Calculations on Au2WSiTe5 (space group No. 2) with r²SCAN+rVV10 yield a formation enthalpy of -0.01 eV atom⁻¹.
With r²SCAN+rVV10, we obtain for Ta2NiO4Se2 (space group No. 65) a formation enthalpy of -2.08 eV atom⁻¹.
Calculations on AlO(NO3) (space group No. 14) with r²SCAN+rVV10 yield a formation enthalpy of -1.45 eV atom⁻¹.
Experimentally, Ca2Si (Pnma) has a formation enthalpy of -168 kJ/mol, or -0.5804 eV/atom (powder, 298 K, Knudsen effusion mass spectrometry and microbalance). Calculations on antifluorite dicalcium silicide with r²SCAN+rVV10 yield a formation enthalpy of -0.54 eV atom⁻¹.
Calculations on CsKCoH3 (space group No. 147) with r²SCAN yield a formation enthalpy of -0.14 eV atom⁻¹.
Calculations on Pb11Mg18O40 (space group No. 12) with r²SCAN yield a formation enthalpy of -2.00 eV atom⁻¹.
With r²SCAN, we obtain for BaHfWO6 (space group No. 149) a formation enthalpy of -3.10 eV atom⁻¹.
Calculations on ZnMn2MoO6 (space group R3) with r²SCAN+U+rVV10 yield a formation enthalpy of -1.92 eV atom⁻¹.
With r²SCAN, we obtain for RaSnWO6 (space group Pc) (no spin) a formation enthalpy of -2.40 eV atom⁻¹.
With GGA-PBEsol, we obtain for CrRuPt4 (space group No. 47) a formation enthalpy of -0.13 eV atom⁻¹.
Calculations on RbMgNbO4 (space group No. 33) with r²SCAN yield a formation enthalpy of -2.75 eV atom⁻¹.
With r²SCAN, we obtain for Pd15Si8 (space group No. 176) (spin-paired calculation) a formation enthalpy of -0.67 eV atom⁻¹.
Calculations on CoRhBi3 (space group No. 65) with LDA yield a formation enthalpy of 0.02 eV atom⁻¹.
With r²SCAN, we obtain for Zr3Mo2Co2Si2 (space group No. 4) a formation enthalpy of -0.52 eV atom⁻¹.
With r²SCAN+U, we obtain for K2Fe8O13 (space group R-3m) a formation enthalpy of -1.71 eV atom⁻¹.
With r²SCAN, we obtain for ScSi (space group Pmmn) a formation enthalpy of -0.76 eV atom⁻¹.
Calculations on Sr3NiZn2Sb4 (space group No. 2) with r²SCAN yield a formation enthalpy of -0.75 eV atom⁻¹.
With r²SCAN, we obtain for Zn3MoO5 (space group Cmc21) a formation enthalpy of -1.65 eV atom⁻¹.
Calculations on Nb3N (space group No. 63) with r²SCAN yield a formation enthalpy of -0.57 eV atom⁻¹.
Calculations on Hf4PtSi5 (space group No. 2) with r²SCAN yield a formation enthalpy of -0.79 eV atom⁻¹.
When CoP (Pnma) is measured, the formation enthalpy is -35 kcal/mol (298 K). Calculations on orthorhombic cobalt monophosphide with r²SCAN yield a formation enthalpy of -0.51 eV atom⁻¹.
Calculations on Fe2OsAl (space group No. 74) with r²SCAN yield a formation enthalpy of -0.16 eV atom⁻¹.
With r²SCAN+rVV10, we obtain for KNa3Cd2Bi2O (space group Immm) a formation enthalpy of -0.68 eV atom⁻¹.
Calculations on MgCoSb2 (space group P3) with r²SCAN+rVV10 yield a formation enthalpy of -0.16 eV atom⁻¹.